Calculated properties

At the HSEsol level, Bi7Al16TaSe32 (space group I4) shows a volume of 27.2 Å^3/atom.
At the r2SCAN level, Zr2Rh3Pd3 (space group Pmmm) shows a volume of 15.6 Å^3/atom.
At the r2SCAN level, Y3Sn5 (space group Fdd2) shows a volume of 27.2 Å^3/atom.
According to r2SCAN, V2RuPt (space group I4/mmm) has a volume of 13.8 Å^3/atom.
According to r2SCAN+rVV10, K2MgF4 (space group I4/mmm) has a volume of 14.5 Å^3/atom.
At the r2SCAN level, CaMn4Si2 (space group P42/mnm) shows a volume of 16.7 Å^3/atom.
According to HSE06, Ca2ZnN2 (space group I4/mmm) has a volume of 16.1 Å^3/atom. Measurements on Ca2ZnN2 (I4/mmm) find a volume of 16.26 Å³/atom (diffraction).
According to r2SCAN+rVV10, CuCd2AlSe4 (space group I-42m) has a volume of 24.7 Å^3/atom.
At the r2SCAN+rVV10 level, DyZnSn (space group P63/mmc) shows a volume of 22.5 Å^3/atom.
According to r2SCAN, Sr15SnNb8O24N8 (space group Cm) has a volume of 14.9 Å^3/atom.
According to r2SCAN, CoNiGa2 (space group P4/mmm) (no spin) has a volume of 11.7 Å^3/atom.
According to r2SCAN, Sn2Sb2Te5 (space group P-3m1) has a volume of 33.4 Å^3/atom.